First-principles data

Na2AuCoO4 [Amm2], (010) surface, 7.2 Å film by HISS (remark: not the ground state) → calculated band gap 3.58 eV
BaTeS$_3$ [Pnma, No. 62] by HSEsol → calculated band gap 2.52 eV
K2TcCl6, (111) film, about 11 Å thick, with Rb for the outermost K by vdW-DF3-opt1 → calculated band gap 0.00 eV
Sc$_2$InN$_3$ [Cmcm, No. 63], (001) slab, 6.8 Å thin film by HSEsol → calculated band gap 2.51 eV
Ga$_5$P$_3$As$_2$ [C2, No. 5], (100) slab, 4.4 Å thin film by HSE06@PBE → calculated band gap 0.47 eV [lab value: bulk GaAs0.4P0.6 (alloy, F-43m): band gap = 2.1 eV (300 K)]
Pd$_2$Cu$_2$Sn [C2/m, No. 12] by HSE → calculated band gap 0.00 eV
Mg$_2$Cd$_2$HgS$_5$ [Cm, No. 8], (010) slab, 4.1 Å thin film by HISS → calculated band gap 3.78 eV
Ba4Mg5Y [P4/mmm], (110) surface, 5.8 Å film by HSE → calculated band gap 0.00 eV
NbCo$_2$ [P6$_3$/mmc, No. 194], (10-10) slab, 4.1 Å thin film by HSE → calculated band gap 0.00 eV [lab value: bulk NbCo2 (MgCu2 type, Fd-3m): band gap = 0 eV (a metal, no gap)]
Sb$_4$S$_3$Te$_3$ [P2/m, No. 10], 2D sheet, 2-layer by rMS-RPBEl (remark: doubtful: the gap is so narrow that the bands may be crossed or inverted) → calculated band gap 0.11 eV
Ta$_3$Ru$_4$Al [R-3m, No. 166] by HSE → calculated band gap 0.00 eV
MgRuGa [I4mm, No. 107], (110) slab, 9.0 Å thin film by HSE → calculated band gap 0.00 eV
PtGaSi, slab cut parallel to the (101) plane, around 10 Å in thickness, indices relative to the ordered structure's axes, outermost Ga exchanged for Sn by HSE → calculated band gap 0.00 eV
Sn$_2$InSbSe$_5$ [Cmc2$_1$, No. 36], 2D sheet, 1-layer by HSE → calculated band gap 1.61 eV
BaCu [R-3m, No. 166], (11-20) slab, 6.6 Å thin film by SG4 → calculated band gap 0.00 eV
Pd$_5$Te [C2/m, No. 12] by r2SCAN+rVV10 → calculated band gap 0.00 eV [lab value: Pd5Te (phase not stated): band gap = 0 eV (a metal, no gap)]
YPtPdIn [F-43m, No. 216], (110) slab, 11.8 Å thin film by HSEsol → calculated band gap 0.00 eV
Li$_4$UO$_5$ [I4/m, No. 87] by sX-LDA → calculated band gap 3.78 eV
BaSr$_2$Fe$_2$PbO$_9$ [P-3m1, No. 164] by HSE → calculated band gap 0.00 eV
CrAl [P4/nmm, No. 129], (101) slab, 10.6 Å thin film by HSE → calculated band gap 0.00 eV
Pt$_3$Sn$_2$ [Pnma, No. 62], (001) slab, 8.8 Å thin film by HISS → calculated band gap 0.00 eV
ScBiS$_2$ [C2/c, No. 15], (010) slab, 5.5 Å thin film by HSE → calculated band gap 0.47 eV
CaMgCu [Pbcm, No. 57], (100) slab, 17.1 Å thin film by r²SCAN → calculated band gap 0.00 eV
AlIn$_4$P$_3$Sb$_2$ [Imm2, No. 44] by HSE → calculated band gap 0.45 eV